Task: estimate the r2SCAN result for BaSnF6 (R-3m) (-1% uniaxial strain along [11-20]) (remark: without LO-TO splitting).
Answer: highest phonon wavenumber at q = 0 (without LO–TO splitting) 587 cm⁻¹

Q: What does MACE-MPA-0 (machine-learned potential) give for PdNiO2 (R-3m) (+0.5% biaxial strain in the (0001) plane)?
A: The lowest zone-center optical phonon frequency (negative if imaginary) is 110.7 cm⁻¹.

Q: What does PET-OMAD-S (machine-learned potential) give for orthorhombic ordered Ta0.25Nb0.75Pt (Fmm2)?
A: The bulk modulus B is 232 GPa.

Task: estimate the LDA result for tetragonal MgB2SiN4 (I-42m) (remark: doubtful).
Answer: direction-averaged hole mass mh (harmonic mean) 1.903 m₀

Q: What does PBEsol give for rhombohedral Cu3CrTeSe3 (R3m)?
A: The ΔHf is -0.2 eV per atom.

Q: What does HSE06+BSE give for orthorhombic Al2InN3 (Imm2) ((010) plane strained biaxially by +1%, remaining dimensions unchanged)?
A: The BSE refractive index at 589 nm is 2.435.

Q: What does PBEsol+D3(BJ)-ATM give for ScInS2 (P63/mmc) (-1.5% biaxial strain in the (0001) plane)?
A: The lowest zone-center optical phonon frequency (negative if imaginary) is 40.85 cm⁻¹.

Task: estimate the HISS result for rhombohedral CrVZr2 (R-3m).
Answer: magnetic moment 0.5 Bohr magnetons per atom

Task: estimate the PBEsol result for orthorhombic Al2GaP3 (Imm2) (ε = +2% along [100], all other strain components zero).
Answer: calculated band gap Eg 1.4 eV

Task: estimate the r2SCAN result for rhombohedral Cu2AuIr (R3m) (remark: without LO-TO splitting).
Answer: highest phonon wavenumber at q = 0 (without LO–TO splitting) 250 cm⁻¹

Task: estimate the PBEsol result for tetragonal ordered BaZr0.5Ti0.5N2 (I-4).
Answer: ΔHf -1.3 eV per atom

Q: What does PET-OMAD-S (machine-learned potential) give for tetragonal indium phosphate (I4_1/amd)?
A: The bulk modulus B is 149 GPa.
In experiments on InPO4 (Cmcm), the bulk modulus is 97 GPa (powder, synchrotron XRD in a diamond anvil cell).

Q: What does PET-OMAD-S+D3(BJ) (machine-learned potential) give for wurtzite BP (P63mc) (-0.8% uniaxial strain along [0001])?
A: The orientation-averaged phonon thermal conductivity at room temperature is 503.1 W/(m K), the phonon thermal conductivity perpendicular to the c-axis at room temperature is 540.6 W/(m K), the lattice thermal conductivity κL along c at room temperature is 428.2 W/(m K) and the directionally averaged lattice thermal conductivity at room temperature without isotope scattering is 551.6 W/(m K).
Measurements on unstrained BP (F-43m) find a thermal conductivity of 350 W/(m K) (300 K) and a thermal conductivity of 490 W/(m K). Measurements on unstrained BP (cubic, F-43m) find a thermal conductivity of 500 W/(m K) (298 K).

Q: What does optB88-vdW give for orthorhombic AuBaAs2 (Cmcm)?
A: The volume per atom is 26 Å^3/atom.

Q: What does r2SCAN give for tetragonal niobium digermanide (I4/mmm)?
A: The volumetric mass density is 8.123 g cm⁻³, the nearest-neighbor distance averaged over all atoms is 2.769 Å, the a-axis lattice constant is 3.385 Å, the lattice constant c is 8.499 Å and the avg. NN distance at the Nb site (10 neighbors) is 2.786 Å.
Experimentally, NbGe2 (CrSi2 type, P6222) has a density of 8.295 g/cm³ (X-ray density).

Task: estimate the PBEsol+D3(BJ) result for Li5PTe (P4/mmm).
Answer: mean clamped-ion dielectric constant 6.746, isotropically averaged refractive index n(λ → ∞) 2.597 and optical anisotropy Δn (ne − no) 0.043

Task: estimate the PET-OMAD-S (machine-learned potential) result for Y2In2AlN5 (R-3m) (remark: without LO-TO splitting).
Answer: highest phonon wavenumber at q = 0 (without LO–TO splitting) 616 cm⁻¹

Task: estimate the SOGGA result for cubic ordered Al0.75In0.25Se (Pm-3m).
Answer: bulk modulus B 72 GPa

Q: What does HSE12s give for cubic SnAuPdZr (F-43m) (with the lattice vectors of ZrPdCuSn) (remark: doubtful)?
A: The avg. Fermi velocity vF is 8.222 10⁵ m/s.

Task: estimate the HSE06 result for trigonal PbSiCSn (P3m1).
Answer: lowest zone-center optical phonon frequency (negative if imaginary) 26.15 cm⁻¹

Q: What does PBEsol give for monoclinic Zn2CdSeTe2 (P2) (under uniaxial strain of +2.4% in the [010] direction)?
A: The volume per atom is 25 Å^3/atom.

Q: What does r2SCAN give for orthorhombic AuAg2Mg3Ca6 (Cmmm)?
A: The polycrystalline P-wave velocity is 3.834 km/s, the transverse sound velocity vt of the polycrystalline aggregate is 2.070 km/s and the Debye temperature ΘD from the average sound velocity is 227.4 K.

Q: What does N12 give for monoclinic SnPb5Te6 (C2/m)?
A: The volume per atom is 34 Å^3/atom.

Task: estimate the WC result for trigonal CdAl2Pd9 (P-3m1).
Answer: calculated band gap Eg 0.0 eV

Q: What does PET-OMat-S+D3(BJ) (machine-learned potential) give for monoclinic SiSSe (C2/m) (at a pressure of 1 GPa)?
A: The volume per atom is 24 Å^3/atom.

Task: estimate the r2SCAN result for FrNa4Br5 (Immm).
Answer: direction-averaged hole mass mh (harmonic mean) 0.880 m₀

Task: estimate the PET-OMat-S (machine-learned potential) result for tetragonal ZnAuTi2 (I4/mmm).
Answer: ΔHf -0.3 eV per atom

Q: What does LDA give for cubic GaLi3 (Fm-3m) (at a pressure of 3 GPa) (remark: without LO-TO splitting)?
A: The highest phonon wavenumber at q = 0 (without LO–TO splitting) is 439 cm⁻¹.

Task: estimate the r2SCAN result for rhombohedral Cu3Mg2S4Te (R3m) (under uniaxial strain of +3% in the [0001] direction).
Answer: volume per atom 21 Å^3/atom

Task: estimate the HSE06 result for trigonal Fe2BaO6 (P-31m) (remark: not the ground state).
Answer: transverse sound velocity vt of the polycrystalline aggregate 3.115 km/s and Debye temperature ΘD from the average sound velocity 437.7 K

Q: What does mBEEF give for monoclinic ordered Al0.4Sc0.6N (C2/m)?
A: The ΔHf is -1.7 eV per atom.

Task: estimate the PBEsol result for wolframite-type scandium tantalate (ε = +2% along [100], all other strain components zero).
Answer: static εr 25